PBE run on BaPt2S3 in P41212, -0.8% biaxial strain in the (001) plane finished: mean atomic volume = 24.1 Å3/atom; vs measured: unstrained BaPt2S3 (P41212): volume = 23.55 Å³/atom (diffraction)
EAM (force field) run on intermetallic Co₃PdFe₃ in #146 finished: mean atomic volume = 11.9 Å3/atom
PBEsol run on CoZn₅O₆ (cobalt zinc oxide) in #156, (0001) biaxial strain, ε = -1% finished: mean atomic volume = 11.6 Å3/atom
CHGNet 0.3.0 (machine-learned potential) run on intermetallic V₂RuFe in #123, (100) biaxial strain, ε = +1.6% finished: mean atomic volume = 12.9 Å3/atom